formula; space group; case; theory; remark; result; measured
LiBC; P63/mmc; -; DFT-PBEsol; -; "mean lattice thermal conductivity at 300 K 89.30 W/(m K); lattice thermal conductivity across the c axis at 300 K 122.2 W/(m K); mean lattice thermal conductivity at 300 K with a single isotope of each element 100.3 W/(m K)"; -
cesium mercury fluoride CsHgF3; Pm-3m; at the lattice parameters of CsCdF3; GW (G₀W₀@PBE); -; calculated band gap 2.6 eV; -
bcc Ta; -; -0.75% equibiaxial strain in (001); DFT-PBE; -; volume 18 Å³/atom; unstrained Ta (Im-3m): volume = 18.06 Å³/atom (diffraction)
HfSiC2; R3m; +0.5% equibiaxial strain in (0001); DFT-PBEsol; -; "elastic constant C11 283.1 GPa; elastic constant C12 93.02 GPa; elastic constant C13 98.40 GPa; elastic constant C33 365.8 GPa; elastic constant C44 -8.73 GPa"; -
Zr2N2S; P-3m1; +2% biaxial strain in the (0001) plane, other dimensions held; WC; -; mean electron mass 0.44 m_e; -
sodium magnesium zinc arsenide Na4Mg3ZnAs4; I-42m; -; DFT-PBEsol; -; volume 22 Å³/atom; -
TaW7 intermetallic; Im-3m; -; GFN1-xTB (tight binding); -; volume 17 Å³/atom; -
Ti2In intermetallic; I4/mmm; at the lattice parameters of Ti2Cd; DFT (r2SCAN); -; "density of states within about 0.2 eV of the Fermi level 1.090 states/eV per atom; mean Fermi velocity 2.898 10⁵ m/s; Drude plasma energy (mean over directions) 4.426 eV; Drude plasma energy (in the basal plane) 4.761 eV; Drude plasma energy (along c) 3.665 eV; resistivity times mean free path, ρλ (mean over directions) 9.117 10⁻¹⁶ Ω m²"; -
tungsten titanium carbide WTiC; R3m; -; SevenNet-l3i5 (machine-learned potential); doubtful: the cell is unstable against strain in DFT; bulk modulus 215 GPa; -
rock-salt BaSe; -; -; GW (G₀W₀@PBEsol); -; calculated smallest direct gap 3.297 eV; smallest direct gap = 3.66 eV (NaCl structure, 2 K, at X)
AlNi intermetallic; R-3m; -; EAM (force field); doubtful: it relaxed to a cell whose proportions differ from the given one's by over 8%; volume 14 Å³/atom; AlNi (Pm-3m): volume = 11.96 Å³/atom (diffraction)
chalcopyrite CuGaTe2; -; -; DFT-PBEsol; -; "elastic constant C33 78.86 GPa; elastic constant C44 35.31 GPa; Poisson's ratio (Hill average) 0.296; longitudinal speed of sound in a polycrystal 3.905 km/s; transverse speed of sound in a polycrystal 2.102 km/s; elastic Debye temperature 233.4 K"; longitudinal speed of sound = 3.98 km/s (roughly, by ultrasonic pulses), transverse speed of sound = 2.072 km/s, Debye temperature = 226.2 K (extrapolated to 0 K)
Au; Fm-3m; -; DFT-PBEsol; -; "highest zone-centre vibration of the computed cell 149.1 cm⁻¹; Poisson's ratio (Hill average) 0.434; longitudinal speed of sound in a polycrystal 3.284 km/s; transverse speed of sound in a polycrystal 1.123 km/s; elastic Debye temperature 147.9 K"; Poisson's ratio = 0.42 (fcc), longitudinal speed of sound = 3240 m/s (293 K, hard-drawn), transverse speed of sound = 1190 m/s (fcc), Debye temperature = 170 K (approximate)
α-quartz SiO2; -; -; DFT-PBEsol; -; "lowest optical phonon at the zone centre (negative if imaginary) 121.6 cm⁻¹; mean lattice thermal conductivity at 300 K 5.157 W/(m K); lattice thermal conductivity across the c axis at 300 K 4.058 W/(m K); mean lattice thermal conductivity at 300 K with a single isotope of each element 5.168 W/(m K)"; thermal conductivity = 7.6 W/(m K) (low-quartz, 298 K, average over crystal directions), thermal conductivity = 7.44 W/(m K) (quartz, single crystal, in the basal plane, 255.4 K)
BN; P-6m2; started as WC type; rVV10; -; energy of formation 1.4 eV/atom; BN (hexagonal (graphite-like), P63/mmc): formation enthalpy = -254 kJ/mol
zinc-blende AlP; F-43m; -; DFT (r2SCAN); -; volume 20 Å³/atom; -